{"compound": "Ti4AlCN2", "space_group": "P3m1, No. 156", "system": "point defect Mn_Ti (site 6 of 8), doped with 12.5% manganese", "method": "DFT (PBEsol)", "remark": "doubtful", "length of lattice vector a [Å]": 3.004, "unit-cell parameter c [Å]": 22.74, "average bond length at the dopant site (6 nearest neighbors) [Å]": 2.019, "ΔV_atom/V_atom [%]": -1.625}
{"compound": "ThGa2", "space_group": "I4_1/amd, No. 141", "system": "point defect In_Ga, biaxial ε∥ = +1.6% on (001), 25% In", "method": "DFT (PBEsol)", "length of lattice vector a [Å]": 4.278, "unit-cell parameter c [Å]": 15.04, "average bond length at the dopant site (3 nearest neighbors) [Å]": 2.548, "ΔV_atom/V_atom [%]": 4.177}
{"compound": "MoSeTe", "space_group": "P-3m1, No. 164", "method": "PBE+D3(BJ)", "length of lattice vector a [Å]": 3.386, "unit-cell parameter c [Å]": 13.22, "mass density [g/cc]": 7.651, "average distance from each atom to its closest neighbor [Å]": 2.597, "average interlayer spacing [Å]": 6.612}
{"compound": "ScIn3N4", "space_group": "Pm, No. 6", "system": "point defect C_N (site 3 of 4), doped with 12.5% carbon", "method": "r2SCAN meta-GGA", "length of lattice vector a [Å]": 5.722, "cell length b [Å]": 3.534, "unit-cell parameter c [Å]": 6.146, "ΔV_atom/V_atom [%]": 1.223}
{"compound": "Li3Al2", "space_group": "R-3m", "system": "Si substituting for Al, 1 in 14", "method": "DFT (PBE)", "length of lattice vector a [Å]": 4.425, "unit-cell parameter c [Å]": 14.08, "average bond length at the dopant site (14 nearest neighbors) [Å]": 2.901, "ΔV_atom/V_atom [%]": -1.185}
{"compound": "Heusler TiFe2Sn", "space_group": "Fm-3m, No. 225", "method": "DFT (PBEsol)", "length of lattice vector a [Å]": 5.968, "experimental value": "a = 6.063 Å (powder, 295 K)"}
{"compound": "MgZnSn2O6", "space_group": "R3, No. 146", "system": "point defect Ga_Zn, substituted fraction x = 1/4", "method": "DFT (PBE)", "length of lattice vector a [Å]": 5.364, "unit-cell parameter c [Å]": 14.29, "average bond length at the dopant site (3 nearest neighbors) [Å]": 2.004, "ΔV_atom/V_atom [%]": 0.471}
{"compound": "InGaAsSb", "space_group": "R3m, No. 160", "system": "point defect Te_As (next to 1 Ga and 3 In), doped with 25% tellurium", "method": "DFT (PBE)", "length of lattice vector a [Å]": 4.437, "unit-cell parameter c [Å]": 44.24, "average bond length at the dopant site (4 nearest neighbors) [Å]": 2.913, "ΔV_atom/V_atom [%]": 4.915}